{"formula": "Ca2ZrGeO6", "sg": "Amm2, No. 38", "xc": "PBE0@PBE", "calculated VBM–CBM gap [eV]": 5.37}
{"formula": "BiSbO4", "sg": "Pnna, No. 52", "case": "pressure: 5 GPa", "observed": "BiSbO4 (C2/c) at ambient pressure: volume 12.86 Å³/atom (293 K, diffraction)", "xc": "DFT-LDA", "average volume per atom [Å^3/atom]": 12.9}
{"formula": "BaTiO3", "sg": "Amm2", "case": "-2.4% biaxial strain in the (001) plane, other dimensions held", "xc": "DFT (PBEsol)", "average distance from each atom to its closest neighbor [Å]": 2.069, "shortest Ba–neighbor distance in the first coordination shell [Å]": 2.739, "longest center-to-vertex distance in the Ba coordination polyhedron [Å]": 2.905}
{"formula": "MgCdCoO3", "sg": "P3m1", "xc": "DFT (PBEsol)", "net spin moment [μB/atom]": 0.51}
{"formula": "Ge3Si3N8", "sg": "Pm, No. 6", "xc": "SCAN", "hole effective mass mh* harmonically averaged over directions [mₑ]": 1.283}
{"formula": "GeSb2S2Te2", "case": "freestanding sheet", "xc": "DFT (PBE)", "calculated VBM–CBM gap [eV]": 0.27}
{"formula": "SnTe2", "sg": "Fd-3m, No. 227", "xc": "DFT-LDA", "average volume per atom [Å^3/atom]": 30.7}
{"formula": "Eu3Au3Sb4", "sg": "I-43d, No. 220", "xc": "PBE+U", "largest local spin magnetic moment μ_spin [Bohr magnetons]": 6.720}